PBE gives the orthorhombic PdSi (001) surface (6.1 Å slab) a work function φ of 4.5 eV.
r2SCAN gives tetragonal DyMn2Si2 in I4/mmm a total magnetic moment per atom of 1.8 μB/atom. In experiments on DyMn2Si2 (I4/mmm), the saturation moment per atom is 1.31 μB (ThCr2Si2 type, powder, 4.2 K, at 20 kOe, Faraday method).
SevenNet-l3i5 (machine-learned potential) predicts that cubic AuGa2 in Fm-3m has a mean atomic volume of 20 Å³ per atom. Experiment gives AuGa2 (Fm-3m) a volume of 18.57 Å³/atom (diffraction).
AM05 predicts that the trigonal ordered Hg0.5Zn0.5S (11-20) surface in P3m1 (7.9 Å slab) has a VBM depth below vacuum of 5.9 eV.
PBEsol predicts that the orthorhombic TiNbB2 (010) surface in Amm2 (8.2 Å slab) has a specific surface energy of 3.8 J/m^2.
PBE predicts that triclinic In2Ga4P3As3 in P1 has a mean atomic volume of 24 Å³ per atom.
PBEsol predicts that the (010) surface of orthorhombic CsPbBr3 in Pnma (9.1 Å film) has a VBM depth below vacuum of 5.9 eV. When CsPbBr3 (orthorhombic perovskite, Pnma) is measured, the ionisation energy is 6.53 eV (film, UPS with fitted band onset).
r2SCAN predicts that the point defect B_i[0] in AlB2-type ZrB2 (supercell of 24 atoms, under boron-rich conditions) has a formation energy E_f of 6.3 eV.
PBE gives Ni8GeSi7 in Pm an a-axis lattice constant of 5.233 Å, a unit-cell parameter b of 3.356 Å, a cell parameter along the c axis of 11.30 Å, a mass density of 6.180 g/cc, an average nearest-neighbor distance of 2.296 Å and a conventional-cell β of 90.04 degrees.
LDA predicts that a sheet of 1T-TiSe2 in P-3m1 (5 layers) has a N(E) within ~0.2 eV of EF of 0.326 states/eV per atom.
rev-vdW-DF2 predicts that rhombohedral SnBiSbTe4 in R3m has a mean atomic volume of 33 Å³ per atom.
rev-vdW-DF2 predicts that a neutral Se-on-Mo antisite in WMoSe4 in Pmmn (24-atom cell, from the pure elements) has a formation energy E_f of 5.1 eV.
PET-OMat-S (machine-learned potential) gives the Si-II (110) surface (8.5 Å slab) a specific surface energy of 1.1 J/m^2. Measurements on Si (Fd-3m) find a surface energy of 1.81 J/m² (single crystal, (110) face, double cantilever beam).
r2SCAN+rVV10 predicts that a sheet of WMoSe2Te2 in Pmn21 (1 layer) (remark: doubtful) has an E_vac − E_CBM of 4.6 eV.
PET-OMat-S (machine-learned potential) gives the point defect As_Al[0] in CuPt-ordered Al0.5Ga0.5As in R3m (relative to the pure elements, supercell of 28 atoms) a formation energy E_f of 2.2 eV.
PBEsol predicts that the point defect V_O[0] (next to 2 Hf) in orthorhombic Ba3HfTi2O9 in Cmm2 (relative to the pure elements, supercell of 30 atoms) has a formation energy E_f of 6.7 eV.
PET-MAD-S 1.6 (machine-learned potential) gives the trigonal Zn3SSe2 (11-20) surface in P3m1 (4.0 Å slab) a specific surface energy of 0.4 J/m^2.
PET-OMAD-S (machine-learned potential) gives the point defect Mg_Ag in hcp Ag (1/36 substitution) a ΔE_sub of -0.7 eV.
LDA gives hexagonal MoTe2 a calculated minimum direct band gap of 1.108 eV. Experiment gives it a smallest direct gap of 1.06 eV (spectroscopic ellipsometry).
PBEsol gives monoclinic Bi8O8Te3Se in C2/m a mean atomic volume of 19 Å³ per atom.
r2SCAN predicts that monoclinic Hf2Sn6PS15 in Cm (closely spaced impurity pair) has a calculated largest Eg near the Fermi energy of 0.605 eV and a calculated HOMO-LUMO energy gap ΔEHL of 0.605 eV.
PBE predicts that a neutral In-on-Sc antisite (site 1 of 2) in YSc2InN4 in P2/m (32-atom cell, from the pure elements) has a formation energy E_f of 4.5 eV.
HSE06 predicts that rock-salt PbSe has a calculated band gap of 1.0 eV. Measurements on it find a band gap of 0.27 eV (approximate).
PBEsol gives PtNi2Si6 in P-3m1 (remark: doubtful: it includes the strain energy of another functional's geometry) an E_f of -0.4 eV/atom.
PET-OMAD-S (machine-learned potential) predicts that TiS in P63/mmc has a mean atomic volume of 14 Å³ per atom. In experiments on TiS (P63/mmc), the volume is 15.18 Å³/atom (diffraction).
LDA gives the B2 CoFe (110) surface (9.9 Å slab) a N(E) within ~0.2 eV of EF of 0.740 states/eV per atom and a maximum atom-resolved spin moment of 2.866 Bohr magnetons.
PW91 predicts that the orthorhombic Co2CSe (100) surface in Pmn21 (4.2 Å slab) (remark: doubtful: it includes the strain energy of another functional's geometry) has a specific surface energy of 1.1 J/m^2.
AM05 gives the point defect H_i[0] in orthorhombic Ru11Rh in Amm2 (36-atom simulation cell) a N(E) within ~0.4 eV of EF of 0.797 states/eV per atom.
PBEsol predicts that the (010) surface of Pt2Mo-type VNi2 in Immm (7.0 Å film) has a specific surface energy of 3.2 J/m^2.
PBEsol gives the (11-20) surface of CdSiP2 in R3m (7.8 Å film) a calculated minimum direct band gap of 0.704 eV. Experiment gives bulk CdSiP2 (chalcopyrite, I-42d) a smallest direct gap of 2.65 eV (293 K, thermoreflectance).
rev-vdW-DF2 gives a vanadium substitutional on tungsten in hexagonal ordered W0.5Mo0.5SeS in P-6m2 (1/4 substitution) a ΔE_sub of -0.3 eV.
PBE gives the point defect Sb_P in antifluorite Ir2P (1/8 substitution) a ΔE_sub of 2.3 eV.